[Tersoff (force field)] α-quartz SiO2 (space group P3221), -2.4% biaxial strain in the (0001) plane: energy relative to the unstrained structure = 5.261 meV per atom, average of the two in-plane principal stresses (tension taken as positive) = -2.586 GPa
[GFN1-xTB (tight binding)] fcc Cu: isotropic aggregate VP = 3.565 km s⁻¹, shear sound speed (polycrystalline) = 1.539 km s⁻¹, Debye temperature from elastic constants = 215.0 K [experiment: longitudinal speed of sound 5010 m/s (298 K, rolled), transverse speed of sound 2.33 km/s (annealed), Debye temperature 315 K (3-layer polytype, calorimetric, Debye curve matched to heat capacity at half of 3R)]
[PBEsol] ordered Ta0.4Nb0.6P (space group P-6m2): ΔEf = -1.06 eV/atom
[PBEsol] CoNiSi2 (space group Pmn2_1): a = 3.135 Å, cell parameter along the b axis = 5.169 Å, unit-cell parameter c = 5.726 Å, ρ = 6.222 g/cm^3, mean nearest-neighbour distance = 2.256 Å
[SCAN] K2TaSbO6 (space group P4/mmm) (remark: doubtful: it includes the strain energy of another functional's geometry): ΔEf = -2.36 eV/atom
[LDA] ordered Sn0.125Si0.875 (space group Pmm2): average volume per atom = 21.0 A^3/atom
[PET-OMAD-S (machine-learned potential)] Sn2Si3CGe4 (space group R3m): isotropic shear modulus μ (Hill approximation) = 18.83 GPa, E_Hill = 51.85 GPa, elastic stiffness constant C11 = 96.03 GPa, elastic stiffness constant C12 = 55.15 GPa, elastic stiffness constant C13 = 46.76 GPa, elastic stiffness constant C33 = 151.8 GPa
[PET-OMat-S (machine-learned potential)] Al2PSb (space group R3m), -2% biaxial strain in the (0001) plane: energy relative to the unstrained structure = 7.707 meV per atom, average of the two in-plane principal stresses (tension taken as positive) = -2.530 GPa
[PBEsol] bcc W: elastic stiffness constant C44 = 151.4 GPa, Voigt-Reuss-Hill Poisson ratio ν_VRH = 0.292, isotropic aggregate VP = 5.250 km s⁻¹, shear sound speed (polycrystalline) = 2.846 km s⁻¹, Debye temperature from elastic constants = 377.4 K [experiment: C44 151.5 GPa (single crystal), Poisson's ratio 0.284 (bcc, 293 K), longitudinal speed of sound 5.22 km/s (ultrasonic), transverse speed of sound 2.88 km/s, Debye temperature 312 K (298 K)]
[rVV10] B2NAs (space group P-3m1): ρ = 3.848 g/cm^3, mean nearest-neighbour distance = 1.711 Å, a = 2.723 Å, unit-cell parameter c = 14.86 Å, average of the 3 shortest interatomic distances from the As site = 2.074 Å
[HSE06@PBE] SrH4O3 (space group Pmc2_1), -1.6% biaxial strain in the (100) plane: calculated minimum direct band gap = 6.286 eV
[PBEsol] LaLuAl2O6 (space group R32), +2.4% biaxial strain in the (0001) plane: average volume per atom = 10.7 A^3/atom
[PET-OMat-S (machine-learned potential)] PbCdSeTe (space group R3m), +2.4% biaxial strain in the (10-10) plane: average volume per atom = 30.6 A^3/atom
[r2SCAN] InBNSb (space group P3m1), -1.2% biaxial strain in the (0001) plane: N(E) within ~0.2 eV of EF = 0.115 states/eV per atom, energy relative to the unstrained structure = 3.996 meV per atom, average of the two in-plane principal stresses (tension taken as positive) = -2.979 GPa
[LAK] MnCdTe2 (space group R3m) (remark: not the ground state): calculated band-gap energy = 1.08 eV [experiment: MnCdTe2 (alloy, F-43m): band gap 2.2 eV (293 K, optical absorption edge)]
[PW91] ordered In0.5Al0.5P (space group P-4m2), +1.6% biaxial strain in the (001) plane: average volume per atom = 24.1 A^3/atom
[rev-vdW-DF2] cubic BN: isotropic shear modulus μ (Hill approximation) = 386.0 GPa, E_Hill = 864.2 GPa, E − E(P-6m2) = -5.07 meV per atom, Voigt-Reuss-Hill Poisson ratio ν_VRH = 0.119, empirically estimated Vickers hardness = 58.29 GPa [experiment: shear modulus 405 GPa (cubic (c-BN)), Young's modulus 909 GPa (cubic, polycrystal, 298 K), Poisson's ratio 0.15 (cubic), Knoop hardness 4700 kgf/mm² (cubic)]
[PBEsol] CaH2 (space group Fm-3m), at 3 GPa: calculated band-gap energy = 0.00 eV
[SevenNet-l3i5 (machine-learned potential)] Mn2Pd (space group P-3m1): average volume per atom = 11.9 A^3/atom
[MS2] NbMoS4, sheet, +1% biaxial strain in its plane: electron work function = 6.19 eV
[PBEsol] ScYO3 (space group P63/mmc), at 9 GPa (remark: doubtful): effective mass of electrons = 0.68 mₑ
[PBE] hexagonal BaI2: average volume per atom = 43.5 A^3/atom [experiment: BaI2 (Pnma): volume 42.18 Å³/atom (diffraction)]
[PET-MAD-S 1.6 (machine-learned potential)] ordered MgS0.8Te0.2 (space group R-3m): ΔEf = -1.52 eV/atom
[PBE] Mg3SnSi2N6 (space group P31m), -1% biaxial strain in the (11-20) plane: unit-cell parameter c = 5.317 Å, ρ = 3.882 g/cm^3, mean nearest-neighbour distance = 1.847 Å, minimum first-shell distance around Sn = 2.003 Å, d_max from Sn to its first coordination shell = 2.250 Å, lattice strain perpendicular to the (11-20) planes = 0.660 %